Computed values

A neutral Ge monovacancy (V_Ge) (site 4 of 5) in SnGe11 in C222 (Sn-rich environment, 24 atoms per supercell) was studied in PET-OMAD-S (machine-learned potential), where its formation energy equals 2.00 eV.
A Ta-for-Hf substitution (Ta_Hf) in HfPdSi in Pnma (1 out of 16) was studied in r²SCAN+D3(BJ), where its substitutional energy equals 1.15 eV.
Within DFT (LDA), an Ir-for-Pt substitution (Ir_Pt) in 1T-PtSe2 in P-3m1 (1 out of 18) (remark: doubtful: it includes the strain energy of another functional's geometry) is found to have a substitutional energy of -0.02 eV.
A Zr-for-Cu substitution (Zr_Cu) in stannite-type Cu2ZnSnSe4 (1 out of 10) was studied in r²SCAN+D3(BJ)-ATM (remark: doubtful: the moment doesn't fit the electron count, so bands are partly filled on this k-mesh), where its calculated energy separation between the highest filled and lowest empty states equals 0.000 eV.
Within r²SCAN+SOC, a (100)-oriented WRu4Al3 surface in I4/mmm (film 10.6 angstroms in thickness) is found to have a calculated band gap of 0.00 eV.
Within DFT (r2SCAN), a neutral Ti-on-P antisite in ScTiP in P4/nmm (48-atom cell, from the pure elements) is found to have a formation energy of 5.88 eV.
Within hybrid DFT (HSE06), NiAgIn4 in P4/mmm is found to have a density of electronic states g(E) within roughly 0.4 eV on either side of the Fermi level of 0.332 states/eV per atom.
A (010) surface slab of Ti2Nb2In (ca. 11 Å thick, in the ordered crystal's own setting, outermost In sites occupied by Ga) was studied in DFT-PBEsol, where its density of electronic states g(E) within roughly 0.2 eV on either side of the Fermi level equals 1.239 states/eV per atom, its near-EF spin polarization equals 2.43 % and its largest atomic spin magnetic moment equals 0.098 μ_B.
Within DFT (r2SCAN), Cd substituting for Ti in B11 TiAg in P4/nmm (1 in 16) is found to have a substitutional energy of 0.79 eV.
A neutral La self-interstitial (La_i) in LaCr4Se8 in R-3m (26 atoms per supercell) was studied in DFT-PBEsol, where its density of electronic states g(E) within roughly 0.4 eV on either side of the Fermi level equals 0.208 states/eV per atom, its near-EF spin polarization equals -15.46 %, its total magnetization of the cell equals 23.02 μ_B and its largest atomic spin magnetic moment equals 2.853 μ_B.
Within DFT-PBEsol, TiMnSb in Pnma is found to have an atomic volume of 16.6 A^3/atom.
Within DFT-PBEsol, Mg4RhNi in P4/mmm (remark: doubtful) is found to have a density of electronic states g(E) within roughly 0.2 eV on either side of the Fermi level of 0.389 states/eV per atom.
An ultrathin sheet of Bi4Sb2Se4Te5 in Cm (2-layer) was studied in r²SCAN+D3(BJ), where its cleavage energy Ecl equals 0.30 J/m².
Within DFT (LDA), a neutral Se monovacancy (V_Se) (site 5 of 5) in Pb4Sn2Se5Te in P3m1 (36-atom supercell, elemental reference states) (remark: doubtful: it includes the strain energy of another functional's geometry) is found to have a formation energy of 2.40 eV.
Measurements on undoped Ba3SiO (orthorhombic inverse perovskite, Pnma) find a band gap of 0.62 eV (ceramic, 300 K, diffuse reflectance). Within TPSSh, a Ge-for-Si substitution (Ge_Si) in Ba3SiO in Imma (1 out of 6) is found to have a calculated maximum gap around the Fermi energy of 0.328 eV and a calculated energy separation between the highest filled and lowest empty states of 0.328 eV.
a (110)-oriented TiNiAl2 surface in P4/mmm (film 4.0 angstroms in thickness) was studied in hybrid DFT (HSE06) (remark: doubtful: it includes the strain energy of another functional's geometry), where its specific surface energy equals 1.70 J/m².
An ultrathin sheet of Nb3VTe8 was studied in DFT (LDA) (remark: not the ground state), where its work function φ equals 4.89 eV.
Li2SrO2 in P-3m1 was studied in rigid-ion Morse (force field), where its c44 equals 53.24 GPa, its polycrystalline Poisson's ratio ν (Hill average) equals 0.281, its polycrystalline longitudinal sound velocity equals 6.234 km/s, its shear sound speed (polycrystalline) equals 3.442 km/s and its Debye temperature from elastic wave velocities equals 502.5 K.
Experiment gives ZrH (P42/mmc) a volume of 13.01 Å³/atom (diffraction). γ-ZrH in P4_2/mmc was studied in DFT-PBEsol, where its atomic volume equals 12.7 A^3/atom.
Experiment gives UBi (Fm-3m) a volume of 32.22 Å³/atom (diffraction). Within hybrid DFT (HSE06), NaCl-type UBi is found to have an atomic volume of 34.6 A^3/atom.
The neutral C interstitial (C_i) in BaZnBiSb in C2/m (32-atom supercell, elemental reference states) was studied in MACE-MPA-0 (machine-learned potential), where its formation energy equals 3.89 eV.
A Hf-for-Sc substitution (Hf_Sc) in ScTiCu4Al2 in Fddd (1 out of 4) was studied in r²SCAN+D3(BJ)+SOC, where its density of electronic states g(E) within roughly 0.4 eV on either side of the Fermi level equals 0.318 states/eV per atom.
RuIr3 in Pm-3m was studied in OFR2, where its calculated band gap equals 0.00 eV.
Within DFT (r2SCAN), a Sn-for-Ga substitution (Sn_Ga) (site 2 of 5) in In2Ga5P4As3 in Cm (1 out of 10) is found to have a lattice constant a of 17.56 Å, a lattice constant b of 4.085 Å, a c of 9.825 Å, a mean dopant-site bond length (CN = 4) of 2.599 Å and a relative variation of the volume per atom of 2.682 %.
Within HSEsol, BaMg2Zn2Ge2 in R-3m is found to have a density of electronic states g(E) within roughly 0.4 eV on either side of the Fermi level of 0.183 states/eV per atom.
a (110)-oriented MgPb4S4Se surface in C2/m (film 11.6 angstroms in thickness) was studied in DFT-PBEsol, where its electron affinity χ equals 3.49 eV.
Within PBE0-1/3, glaserite-type K3ScV2O8 is found to have a calculated maximum gap around the Fermi energy of 6.302 eV and a calculated energy separation between the highest filled and lowest empty states of 6.302 eV.
In the lab, LaTaO4 (Cmc21) shows a volume of 13.70 Å³/atom (diffraction). LaTaO4 in Cmc21 was studied in DFT (r2SCAN), where its atomic volume equals 13.7 A^3/atom.
a (110)-oriented Ta2MoCo surface in P4/mmm (film 4.5 angstroms in thickness) was studied in EAM (force field), where its specific surface energy equals 2.08 J/m².
Within DFT (r2SCAN), a (110)-oriented Rb2AgRhCl6 surface in Fm-3m (film 10.5 angstroms in thickness) is found to have a nearest-neighbor distance averaged over all atoms of 2.597 Å, a separation of the film's two opposite outermost atomic planes of 10.43 Å and a minimum interatomic distance of 2.312 Å.
Within PET-OMat-S (machine-learned potential), a Hg-for-Al substitution (Hg_Al) in 3R-CuAlO2 (1 out of 7) is found to have a substitutional energy of 8.48 eV.
Within DFT (r2SCAN), LaY2In6 in P6/mmm is found to have a density of electronic states g(E) within roughly 0.4 eV on either side of the Fermi level of 0.442 states/eV per atom.